K2AgSb (Cmcm) by r2SCAN meta-GGA → computed largest gap near E_F 1.417 eV, computed E_LUMO − E_HOMO 1.417 eV
Mg4Sc4Sn4PN11 (P1), short dopant–dopant distance by SCAN+rVV10 (remark: doubtful: the cells may differ in a second way, such as a distortion that only some of them made, so their differences needn't come from the stated change) → computed largest gap near E_F 1.901 eV, computed E_LUMO − E_HOMO 1.901 eV
Cd4Zn3S6Se (R3m), neutral Se-on-S antisite (site 1 of 6), 42-atom cell by r2SCAN meta-GGA → computed largest gap near E_F 1.226 eV, computed E_LUMO − E_HOMO 1.226 eV
InGa3AlP5 (Imm2), substitutional As impurity at the P site (site 3 of 5), As doping level: 20% by DSH → computed largest gap near E_F 2.042 eV, computed E_LUMO − E_HOMO 2.042 eV
Ca2Zn2As3 (P-1), neutral Ca vacancy (6-fold site), 28-atom cell by HSE06 hybrid DFT → computed largest gap near E_F 0.781 eV, computed E_LUMO − E_HOMO 0.000 eV
LiLa2O3H (Immm) by PBEsol+SOC → computed largest gap near E_F 1.821 eV, computed E_LUMO − E_HOMO 1.821 eV
MgPb5S2Se4 (P-1), substitutional Sb impurity at the Pb site (next to 6 Se), 1/20 substitution by DFT (PBEsol) → computed largest gap near E_F 0.526 eV, computed E_LUMO − E_HOMO 0.000 eV
Sn2S3Se (P3m1), neutral Kr interstitial, calculated in a cell of 24 atoms by HSE06@PBE → computed largest gap near E_F 1.465 eV, computed E_LUMO − E_HOMO 1.465 eV
monoclinic Cu2SiS3 (Cc) by DSH → computed largest gap near E_F 2.913 eV, computed E_LUMO − E_HOMO 2.913 eV; vs experiment: band gap 2.56 eV (powder)
α-trizinc divanadate, substitutional Te impurity at the Zn site (site 1 of 2), 1/6 substitution by DD-RSH-CAM (remark: doubtful) → computed largest gap near E_F 2.985 eV; vs experiment: undoped Zn3V2O8 (Cmce): band gap 2.96 eV (powder, UV-vis absorption edge with integrating sphere)
SrB2S4 (P2/m), Se substituting for S (site 1 of 2), 1 in 16 by mBJ → computed largest gap near E_F 3.622 eV, computed E_LUMO − E_HOMO 3.622 eV
K2TiAs2 (Ibam) by HSE12 → computed largest gap near E_F 1.164 eV, computed E_LUMO − E_HOMO 1.164 eV
Cd6STe5 (C222) by SCAN → computed largest gap near E_F 0.897 eV, computed E_LUMO − E_HOMO 0.897 eV
Cs4AuHCl2 (P2/m), substitutional Br impurity at the Cl site (site 1 of 2), 1/8 substitution by MS-PBEl → computed largest gap near E_F 2.916 eV, computed E_LUMO − E_HOMO 2.916 eV
IrMnO4 (I41md), neutral native O interstitial, calculated in a cell of 24 atoms by CAM-B3LYP (remark: doubtful) → computed largest gap near E_F 4.273 eV, computed E_LUMO − E_HOMO 4.273 eV, total spin magnetic moment of the cell 0.000 μ_B, highest spin moment of any atom 2.872 μ_B
Zn4Se3Te (Amm2), neutral Zn vacancy (next to 4 Se), 32-atom cell by HSE06 hybrid DFT → computed largest gap near E_F 2.014 eV, computed E_LUMO − E_HOMO 0.000 eV
stannite Cu2HgSnS4 by HSE06 hybrid DFT → computed largest gap near E_F 0.797 eV, computed E_LUMO − E_HOMO 0.797 eV; vs experiment: band gap 0.83 eV (powder, UV/Vis/NIR diffuse reflectance)
Cd4STe3 (Pmm2) by HSE06 hybrid DFT → computed largest gap near E_F 1.380 eV, computed E_LUMO − E_HOMO 1.380 eV
GaSe (P-6m2) by HSE06+D3(BJ) → computed largest gap near E_F 1.879 eV, computed E_LUMO − E_HOMO 1.879 eV; vs experiment: band gap 2.1 eV (layered bulk, photoluminescence)
Al6C3N2 (R-3m) by CAM-B3LYP → computed largest gap near E_F 3.519 eV, computed E_LUMO − E_HOMO 3.519 eV
zirconium oxide (ZrO2) (P42/nmc) by HSEsol → computed largest gap near E_F 5.674 eV, computed E_LUMO − E_HOMO 5.674 eV; vs experiment: band gap 5.8 eV (tetragonal)
Na2Mn3Cl8 (R-3m), substitutional I impurity at the Cl site (3-fold site), 1/16 substitution by MN15 → computed largest gap near E_F 5.957 eV, computed E_LUMO − E_HOMO 5.957 eV, total spin magnetic moment of the cell 30 μ_B, highest spin moment of any atom 4.585 μ_B
In7GaP4As4 (Pmm2) by HSE06 hybrid DFT → computed largest gap near E_F 0.899 eV, computed E_LUMO − E_HOMO 0.899 eV
Ba3Sn2O7 (P2/m) by PBEsol+D3(BJ) → computed largest gap near E_F 1.828 eV, computed E_LUMO − E_HOMO 1.828 eV